At the N12 level, C2H8IN [C2/m] (remark: doubtful) shows a hole effective mass (harmonic mean over directions) of 1.904 m₀.
According to PBEsol, ScZrNO2 [I2_12_12_1] has an average electron effective mass of 0.55 m₀.
At the r2SCAN level, TiCr2AlC2 [P6_3/mmc] (strained +3.38% in shear between [11-20] and [0001]) shows a mean density of states in a window of roughly ±0.4 eV centred on EF of 0.507 states/eV per atom, a spin polarization near the Fermi level of 30.73 % and a max. atomic spin moment ms of 1.566 Bohr magnetons.
According to AM05+SOC, B2 IrAl [Pm-3m] (under 16 GPa pressure) has a mean density of states in a window of roughly ±0.2 eV centred on EF of 0.228 states/eV per atom and a mean magnitude of the group velocity on the Fermi surface of 4.655 10⁵ m/s.
According to r2SCAN+rVV10, ScGeSbSe4 [R3m] has a cell volume per atom of 25 Å3/atom.
At the WC level, FeRh2Al3 [P4/mmm] (strained +3.6% in shear between [100] and [001]) shows a calculated band gap of 0.0 eV.
At the HSE06 level, Mo2As2P [Cm] (remark: doubtful: it includes the strain energy of another functional's geometry) shows an energy difference ΔE with respect to the Imm2 arrangement having 30% dissimilar-atom pairs of -26.79 meV per atom.
According to r2SCAN, ZrV5 [Cmmm] has a mean density of states in a window of roughly ±0.2 eV centred on EF of 1.704 states/eV per atom.
At the PET-OMat-S (machine-learned potential) level, Nb2MnIr2NiAl2 [P-4m2] shows a Hill shear modulus of 50.55 GPa, a Young's modulus E in the Hill approximation of 140.1 GPa, an elastic stiffness constant C11 of 290.3 GPa, an elastic stiffness constant C12 of 134.6 GPa, an elastic stiffness constant C13 of 189.1 GPa and an elastic stiffness constant C33 of 240.2 GPa.
According to PBEsol, CrVO4-type GaPO4 has a cell volume per atom of 10 Å3/atom. Experiment gives GaPO4 (P3121) a volume of 12.74 Å³/atom (293 K, diffraction).
According to SCAN, Sc2GeO4 [R-3m] (under 4.5 GPa pressure) has a calculated minimum vertical band gap of 2.487 eV.
At the SOGGA11 level, Mg3Sn3Se2Te4 [C2/m] (+3% strain along [001], no Poisson relaxation) shows an E_strained − E_unstrained of 5.772 meV per atom and a uniaxial stress σ (positive in tension) of 2.397 GPa.
According to PBEsol, Mn2PtPdNi2 [P4/mmm] has a bulk modulus B0 of 182 GPa.
According to sX-LDA, Cd2InSbO6 [R3] (+0.75% uniaxial strain along [0001]) has a calculated band gap of 2.2 eV.
At the HISS level, NbAg2 [Immm] (in the unit cell of NbPt2) shows a mean density of states in a window of roughly ±0.2 eV centred on EF of 0.383 states/eV per atom and a mean magnitude of the group velocity on the Fermi surface of 5.086 10⁵ m/s.
According to rVV10, TiSn2NbSe8 [P3m1] (in the unit cell of TiSn2NbS8) has an elastic stiffness constant C33 of 106.9 GPa, an elastic stiffness constant C44 of 23.82 GPa and a Poisson's ratio (Voigt–Reuss–Hill average) of 0.311.
At the PBEsol+DMFT level, NaRuBiSbO6 [R3] (under biaxial strain of +2.4% in the (0001) plane) shows a largest paramagnetic-state d-shell local moment at long times of 0.918 Bohr magnetons and a largest instantaneous d-shell magnetic moment of 1.398 Bohr magnetons.
According to HSE06, Zr4N [Pm-3m] has a mean density of states in a window of roughly ±0.2 eV centred on EF of 0.695 states/eV per atom.
At the r2SCAN level, MgLa2CrO6 [R-3] (under biaxial strain of +1.6% in the (0001) plane) shows a R(589 nm) of 15.07 %, a n(589 nm) of 2.235, an imaginary refractive index (589 nm) of 0.249, a n(193 nm) of 2.263 and an imaginary refractive index (193 nm) of 1.135.
According to SCAN+rVV10, CaMgHg2Zn3S7 [Cm] (under 2 GPa pressure) has a calculated minimum vertical band gap of 1.710 eV.
At the optB88-vdW level, Mo2SSe2Te [P3m1] shows a calculated band gap of 0.5 eV.
According to HSE06, Ti5Mo4Ru [P4/mmm] has a calculated band gap of 0.0 eV.
According to PBEsol, SrSbO3 [C2/m] has a Debye temperature ΘD from the average sound velocity of 391.2 K.
According to PBEsol, LaPd2Al2 [P4/nmm] has a mean density of states in a window of roughly ±0.2 eV centred on EF of 0.721 states/eV per atom.
At the PET-OMat-S (machine-learned potential) level, AuAg2Te2 [C2/m] shows a Hill shear modulus of 9.71 GPa, a Young's modulus E in the Hill approximation of 26.41 GPa, a Poisson's ratio (Voigt–Reuss–Hill average) of 0.360, a longitudinal sound velocity vl (polycrystalline) of 2.254 km/s, a polycrystalline shear wave velocity of 1.053 km/s and a Debye temperature ΘD from the average sound velocity of 120.2 K.
At the MS-PBEl level, BaCuTeO6 [P312] shows a mean density of states in a window of roughly ±0.4 eV centred on EF of 0.447 states/eV per atom.
At the r2SCAN level, Pb4MnSe2Te3 [I4mm] (-2.4% biaxial strain in the (001) plane) (remark: not the ground state) shows a max. atomic spin moment ms of 4.586 Bohr magnetons, an E_strained − E_unstrained of 14.32 meV per atom and a mean in-plane stress (negative in compression) of -3.237 GPa.
At the HSE06 level, hexagonal Gd2O3 [P-3m1] (+3.6% shear strain between [11-20] and [1-100]) (remark: doubtful: the k-points may have missed a band edge, or a crossing of bands) shows a calculated band gap of 5.5 eV. In experiments on unstrained Gd2O3 (Ia-3), the band gap is 5.3 eV (approximate).
At the PBEsol+SOC level, CoPt2Cu2 [P-3m1] shows a total magnetic moment per atom of 0.4 μB/atom.
At the evGW@r2SCAN level, As4Se5 [P2_1/m] shows a calculated minimum vertical band gap of 2.688 eV.
According to SCAN, BaHfAs2 [P6_3/mmc] (remark: doubtful: it includes the strain energy of another functional's geometry) has a heat of formation of -1.2 eV atom⁻¹.
According to BEEF-vdW, Zr4NbCN4 [R3m] (+3.6% biaxial strain in the (0001) plane) (remark: doubtful: the k-mesh, or the interpolation on it, may be too coarse) has a mean density of states in a window of roughly ±0.2 eV centred on EF of 0.363 states/eV per atom.